{"formula": "YAlCl6", "sg": "C2", "case": "under biaxial strain of +2% in the (001) plane", "xc": "HSE06+D3", "cell parameter a [Å]": 6.571, "b [Å]": 11.39, "lattice constant c [Å]": 6.382, "density [g cm⁻³]": 2.437, "avg. NN distance rNN [Å]": 2.378, "smallest first-neighbour distance of chlorine [Å]": 2.330}
{"formula": "BaBi2Al2O7", "sg": "R32", "case": "-3% uniaxial strain along [0001]", "xc": "SevenNet-0 (machine-learned potential)", "E(ε) − E(0) [meV per atom]": 3.444, "uniaxial normal stress (compression negative) [GPa]": -1.968}
{"formula": "RuCoCu2Al6", "sg": "P3m1", "xc": "LDA", "remark": "doubtful: it includes the strain energy of another functional's geometry", "E_form [eV per atom]": -0.4}
{"formula": "C10H6O6", "sg": "C2/c", "xc": "PET-OMAD-S+D3(BJ) (machine-learned potential)", "volume [Å³ per atom]": 10, "observed": "volume = 10.47 Å³/atom (296 K, diffraction)"}
{"formula": "Fe4Co2PdNi", "sg": "P4mm", "case": "at 6 GPa", "xc": "r2SCAN", "net magnetization [Bohr magnetons per atom]": 2.0}
{"formula": "ScVCu4Ga2", "sg": "P4/mmm", "xc": "LDA (VWN)", "remark": "not the ground state", "density of states N(E) averaged over approximately EF ± 0.2 eV [states/eV per atom]": 0.568, "spin polarization near the Fermi level [%]": 15.17, "largest atomic spin magnetic moment [Bohr magnetons]": 1.688}
{"formula": "ZnYGaSe2Te2", "sg": "C2", "xc": "PBEsol", "electron band mass [m₀]": 0.53}
{"formula": "Bi2O2Te", "sg": "I4/mmm", "case": "+0.8% biaxial strain in the (100) plane", "xc": "r2SCAN", "volume [Å³ per atom]": 21}
{"formula": "TiNbRu2Co2", "sg": "Imm2", "xc": "HSE06", "density of states N(E) averaged over approximately EF ± 0.2 eV [states/eV per atom]": 0.891}
{"formula": "Sc3AuIn2", "sg": "P4/mmm", "xc": "SOGGA", "E_form [eV per atom]": -0.6}
{"formula": "SrVF6", "sg": "R-3m", "case": "spin-unpolarized", "xc": "LDA+U", "remark": "doubtful: it includes the strain energy of another functional's geometry", "energy relative to the ferromagnetically initialized configuration [meV per V atom]": 849.9}
{"formula": "ScBiO2", "sg": "R-3m", "case": "on the lattice of LuBiO2", "xc": "OFR2", "density of states N(E) averaged over approximately EF ± 0.2 eV [states/eV per atom]": 0.120}
{"formula": "MgLa2Co2", "sg": "Cmmm", "case": "ferromagnetic order", "xc": "SCAN+rVV10", "remark": "doubtful: it includes the strain energy of another functional's geometry", "E_form [eV per atom]": -0.1}
{"formula": "In5As3S3", "sg": "Pmm2", "xc": "HSE06", "calculated bandgap [eV]": 0.9}
{"formula": "Cd4PbS3Te2", "sg": "Cm", "case": "with the lattice vectors of Cd4HgS3Te2", "xc": "PBEsol", "electron band mass [m₀]": 0.34}
{"formula": "Mg8Pd2Ag4SnSi", "sg": "C2/m", "xc": "PBEsol", "volume [Å³ per atom]": 18}